First-principles data

When Ta6AlGa (C2/m) (2 + 2 superlattice) is calculated with PET-OMAD-S (machine-learned potential), the E$_{form}$ is -0.14 eV per atom.

When RhLiZnGa (Pm) (1/1 superlattice) is calculated with OFR2 (remark: doubtful: it includes the strain energy of another functional's geometry), the E$_{form}$ is -0.43 eV per atom.

When CsMnBr$_3$ (P6$_3$/mmc) is calculated with r2SCAN+rVV10 (remark: not the ground state), the E$_{form}$ is -1.82 eV per atom.

When CuInSeS (P$\bar{4}$) (2/2 superlattice) is calculated with N12, the E$_{form}$ is -0.40 eV per atom.

When Fe$_2$In (P$\bar{3}$m1) is calculated with RPA@PBEsol (remark: doubtful: it includes the strain energy of another functional's geometry), the E$_{form}$ is 0.13 eV per atom.

When SrMgNiPdSi2 (P2/m) (1 + 1 superlattice) is calculated with SevenNet-0 (machine-learned potential), the E$_{form}$ is -0.57 eV per atom.

We ran OFR2 on Pt4CoNi (P4/nmm) (remark: doubtful: it includes the strain energy of another functional's geometry) and found that its E$_{form}$ is -0.10 eV per atom.

When Ba$_2$SrMgSe$_4$ (P2/m) is calculated with vdW-DF2 (remark: doubtful: it includes the strain energy of another functional's geometry), the E$_{form}$ is -2.02 eV per atom.

We ran PET-OMat-S (machine-learned potential) on MnFeCo2Si2 (Pmc21) (1 + 1 superlattice) and found that its E$_{form}$ is -0.43 eV per atom.

When B2 RhAl is calculated with r2SCAN, the E$_{form}$ is -1.18 eV per atom. Experiment gives it a formation enthalpy of -212.7 kJ/mol (powder, direct synthesis calorimetry).

When Zr$_8$FeNiCo$_2$ (P42$_1$2) (2/2 superlattice) is calculated with PBEsol, the E$_{form}$ is -0.27 eV per atom.

We ran HSE06 on Mg$_2$Hg$_4$S$_4$TeSe (Cm) and found that its E$_{form}$ is -0.60 eV per atom.

We ran SevenNet-l3i5 (machine-learned potential) on Zr$_4$TaWAu$_2$ (Pmma) (2/2 superlattice) and found that its E$_{form}$ is -0.23 eV per atom.

When Ru$_3$AsP (P3m1) (3/3 superlattice) is calculated with PET-OMAD-S (machine-learned potential), the E$_{form}$ is -0.27 eV per atom.

We ran PBEsol on IrCo$_4$ (C2/m) and found that its E$_{form}$ is 0.06 eV per atom.

When CrRu$_2$Zn$_2$ (I4/mmm) is calculated with AM05 (remark: doubtful: it includes the strain energy of another functional's geometry), the E$_{form}$ is 0.02 eV per atom.